First-principles data

rutile ZnF2 in P42/mnm by DFT (PBEsol) => B_0 112 GPa [experiment: bulk modulus = 105.2 GPa (adiabatic)]
TiSiC2 in P-4m2 by DFT (PBEsol) => B_0 190 GPa
Sr3NBi in Pm-3m by PET-OMAD-S (machine-learned potential) => B_0 49 GPa
MgCN2 in R-3m by DFT (PBEsol) => B_0 102 GPa
GaBAs2 in R3m, under biaxial strain of +0.8% in the (0001) plane by DFT (PBEsol) => B_0 88 GPa
C in Fd-3m, pressurized to 8 GPa by DFT (PBE) => B_0 463 GPa [experiment: C (diamond, Fd-3m) at ambient pressure: bulk modulus = 442 GPa (ultrasonic measurement)]
L12 LaTl3 by PET-OMAD-S (machine-learned potential) => B_0 48 GPa
Sc2AlN3 in I4/mmm, +1.5% strain applied along the [001] axis by DFT (PBEsol) => B_0 210 GPa
AlNbC2 in P3m1 by PET-OMat-S (machine-learned potential) (remark: doubtful) => B_0 195 GPa
wurtzite MgO by DFT (PBEsol) => B_0 112 GPa [experiment: MgO (phase not stated): bulk modulus = 160 GPa (single crystal, adiabatic, Birch-Murnaghan fit, shock-wave Hugoniot)]
B2 ScCu by DFT (PBEsol) => B_0 99 GPa
Nb3Ru2Al in P4/mmm by PET-OMat-S (machine-learned potential) => B_0 174 GPa
ZnTe in F-43m, +1.6% biaxial strain in the (001) plane by DFT (PBEsol) => B_0 49 GPa [experiment: unstrained ZnTe (cubic ZnS type, F-43m): bulk modulus = 51 GPa (mean cation polyhedral modulus, equals crystal's by symmetry)]
AgNi in P-3m1 by PET-OMat-S (machine-learned potential) => B_0 125 GPa
fluorite-type BaF2, pressurized to 4 GPa by DFT (PBEsol) => B_0 81 GPa [experiment: BaF2 (Fm-3m) at ambient pressure: bulk modulus = 58.4 GPa (single crystal, 298 K, from single-crystal elastic constants)]
marcasite-type FeSe2 in Pnnm by PET-OMAD-S (machine-learned potential) => B_0 127 GPa [experiment: bulk modulus = 121.6 GPa (marcasite type (ferroselite), single crystal, 298 K, second-order Birch-Murnaghan fit to 46 GPa, X-ray diffraction under pressure)]